First-principles data

In the lab, unstrained AlF3 (R-3c) shows a band gap of 11.0 eV (approximate value). We ran GLLB-SC on rhombohedral aluminum fluoride (biaxially strained by +1.5% in the (0001) plane) and found that its calculated energy gap is 13.39 eV.

We ran HSE06@PBE on MgHgS<sub>2</sub> (P-4m2) and found that its calculated energy gap is 2.12 eV.

We ran HSEsol on GaAlN<sub>2</sub> (P3m1) and found that its calculated energy gap is 4.16 eV.

When TiWRuC (P-6m2) (keeping the TiWAlC lattice) is calculated with WC, the calculated energy gap is 0.00 eV.

When NaZnAs (P4/nmm) (biaxially strained by -2.25% in the (001) plane) is calculated with DFT (PBEsol), the calculated energy gap is 0.39 eV.

In experiments on Al4C3 (R-3m), the band gap is 2.3 eV (single crystal, optical absorption). When rhombohedral aluminum carbide (R-3m) is calculated with DFT (PBE), the calculated energy gap is 1.32 eV.

When NbW (Cmme) is calculated with revPBE, the calculated energy gap is 0.00 eV.

We ran HSE06@PBE on InAlPAs (Pmm2) (biaxially strained by -1.5% in the (001) plane) and found that its calculated energy gap is 1.65 eV.

When AlP (cubic, F-43m) at ambient pressure is measured, the band gap is 2.4 eV (298 K). We ran GW (G₀W₀@PBE) on zinc-blende aluminum phosphide (at 6 GPa) and found that its calculated energy gap is 2.20 eV.

When Na<sub>3</sub>OCl (Pm-3m) (biaxially strained by +1.5% in the (001) plane) is calculated with DFT (LDA), the calculated energy gap is 1.96 eV.

We ran PBE0 on In<sub>3</sub>BN<sub>4</sub> (R-3m) and found that its calculated energy gap is 1.77 eV.

When La (phase not stated) is measured, the band gap is 0 eV (a metal, no gap). We ran DFT (PBE) on hcp La (P63/mmc) and found that its calculated energy gap is 0.00 eV.

We ran HSE06@PBE on AlBP<sub>2</sub> (P-4m2) and found that its calculated energy gap is 1.33 eV.

We ran DFT (PBEsol) on L12 PdAu3 (Pm-3m) and found that its calculated energy gap is 0.00 eV.

When WTaSi (Ima2) is calculated with DFT (PBE), the calculated energy gap is 0.00 eV.

In the lab, unstrained ZnS (2H, P63mc) shows a band gap of 3.91 eV (2 K, gap at Gamma). When hexagonal zinc sulfide (biaxially strained by +2.25% in the (0001) plane) is calculated with DFT (LDA), the calculated energy gap is 2.07 eV.